crystal & space group & case & theory & remark & result & measured \\
\hline
ScTi2VO6 & R3 & R3 order with 25% unlike pairs & DFT (r2SCAN) & - & magnetic moment 0.40 μ_B/atom & - \\
CsCl-type PtAl & - & - & DFT (r2SCAN) & doubtful: the average over energy may be far from the value at the Fermi level itself, and can even change the other way & DOS within ~0.2 eV of E$_F$ 0.312 states/eV per atom & - \\
ScPdLiAl & I$\bar{4}$m2, tetragonal & - & DFT-PBEsol & - & V/N 15.7 Å³ per atom & - \\
scheelite YNbO$_4$ & - & under biaxial strain of +2% in the (001) plane & hybrid DFT (HSE06) & - & theoretical E$_g$ (direct) 5.513 eV; median optical transition energy E$_{med}$ 9.712 eV & unstrained YNbO4 (monoclinic fergusonite, C2/c): band gap = 4.56 eV (powder, 300 K, diffuse reflectance) \\
Li$_2$AuTaSe$_2$S$_2$ & Fmm2, orthorhombic & at the lattice parameters of Li$_2$AgTaSe$_2$S$_2$ & hybrid DFT (HSE06) & - & electron effective mass 0.39 m₀ & - \\
RePt$_5$ & P$\bar{6}$2m, hexagonal & - & DFT (r2SCAN) & - & ΔE$_f$ 0.00 eV atom⁻¹ & - \\
Mg$_2$NiCd & Fm$\bar{3}$m, cubic & - & DFT-PBEsol & - & elastic stiffness constant C$_{44}$ 54.79 GPa; ν$_H$ 0.335 & - \\
SrIr$_2$O$_6$ & P$\bar{3}$1m, trigonal & [0001] axis strained uniaxially by +0.75% & DFT (r2SCAN) & - & V/N 14.2 Å³ per atom & - \\
Pt₆FeCr & P4/mmm & -0.8% (110) biaxial strain & MACE-MPA-0 (machine-learned potential) & - & strain energy 2.009 meV per atom; average in-plane stress (tensile positive) -2.732 GPa & - \\
Ru$_2$Al$_3$ & I4/mmm, tetragonal & under biaxial strain of -0.5% in the (001) plane & DFT (r2SCAN) & - & V/N 13.4 Å³ per atom & - \\
Zn$_6$S$_5$Se & P31m, trigonal & - & DFT-PBEsol & - & theoretical E$_g$ (direct) 1.968 eV & - \\
FePt6Ag & P4/mmm & - & MACE-MPA-0 (machine-learned potential) & - & G$_{Hill}$ 72.21 GPa; Young's modulus E in the Hill approximation 194.7 GPa; elastic stiffness constant C$_{11}$ 275.9 GPa; elastic stiffness constant C$_{12}$ 179.5 GPa; elastic stiffness constant C$_{13}$ 181.7 GPa; elastic stiffness constant C$_{33}$ 283.7 GPa & - \\